Simulation summary

| Compound | Space group | Case | Theory | Result | experiment |
|---|---|---|---|---|---|
| tetragonal PbSe2 (lead selenide) | I4/mcm | - | HISS | computed largest energy gap near the Fermi level 0.544 eV; computed gap between the highest occupied and lowest unoccupied levels 0.544 eV | - |
| tetragonal MgCd2ZnSe4 (magnesium cadmium zinc selenide) | P-42m | - | HSE | computed largest energy gap near the Fermi level 2.141 eV; computed gap between the highest occupied and lowest unoccupied levels 2.141 eV | - |
| tetragonal CdAs2 (cadmium arsenide) | I4122 | copper at the arsenic position, substituted fraction x = 1/16 | sX-LDA | computed largest energy gap near the Fermi level 0.683 eV; computed gap between the highest occupied and lowest unoccupied levels 0.683 eV | undoped CdAs2 (I4122): band gap = 1.0 eV (298 K) |
| monoclinic Hf3S6Se2Zr | Pm | neutral antisite zirconium on the hafnium sublattice (site 1 of 3), 24-atom simulation cell | HSE06+D3(BJ) | computed largest energy gap near the Fermi level 1.462 eV; computed gap between the highest occupied and lowest unoccupied levels 1.462 eV | - |
| fergusonite NbO4Y | - | hydrogen at the oxygen position (4-fold site), substituted fraction x = 1/16 | HSE | computed largest energy gap near the Fermi level 3.248 eV; computed gap between the highest occupied and lowest unoccupied levels 1.695 eV; total spin magnetic moment of the cell 1 μ_B; largest on-site spin moment 0.680 μ_B | undoped NbO4Y (monoclinic fergusonite, C2/c): band gap = 4.56 eV (powder, 300 K, diffuse reflectance) |
| InGa3P2Sb2 | P-4m2 | B substituting for Ga (next to 4 Sb), 1 in 12 | HSE | computed largest energy gap near the Fermi level 0.794 eV; computed gap between the highest occupied and lowest unoccupied levels 0.794 eV | - |
| orthorhombic Cs2LiO4P | Cmc21 | neutral cesium vacancy (7-fold site), 32-atom simulation cell | HSE | computed largest energy gap near the Fermi level 5.876 eV; computed gap between the highest occupied and lowest unoccupied levels 0.128 eV; total spin magnetic moment of the cell 1 μ_B; largest on-site spin moment 0.150 μ_B | - |
| Sb2SSeTe | P1 | neutral Te vacancy (site 1 of 3), 30-atom cell | r2SCAN+D3(BJ) | computed largest energy gap near the Fermi level 0.423 eV; computed gap between the highest occupied and lowest unoccupied levels 0.423 eV | - |
| tetragonal Ag2AsCuS4 | I-4 | - | sX-LDA | computed largest energy gap near the Fermi level 1.355 eV; computed gap between the highest occupied and lowest unoccupied levels 1.355 eV | - |
| monoclinic ZnMoO4 (zinc molybdenum oxide) | C2/m | fluorine at the oxygen position (site 3 of 5), substituted fraction x = 1/16 | HSE | computed largest energy gap near the Fermi level 2.827 eV; computed gap between the highest occupied and lowest unoccupied levels 1.922 eV; total spin magnetic moment of the cell 1 μ_B; largest on-site spin moment 0.464 μ_B | undoped ZnMoO4 (P2/c): band gap = 3.17 eV (powder, diffuse reflectance) |
| rhombohedral KTlPb2Br6 (potassium thallium lead bromide) | R3 | antimony at the lead position (site 1 of 2), substituted fraction x = 1/6 | HSE | computed largest energy gap near the Fermi level 2.018 eV; computed gap between the highest occupied and lowest unoccupied levels 0.000 eV; total spin magnetic moment of the cell 1 μ_B; largest on-site spin moment 0.475 μ_B | - |
| orthorhombic KCaCl3 (potassium calcium chloride) | Cmcm | neutral interstitial copper, 30-atom simulation cell | SG4 | computed largest energy gap near the Fermi level 3.572 eV; computed gap between the highest occupied and lowest unoccupied levels 0.000 eV | - |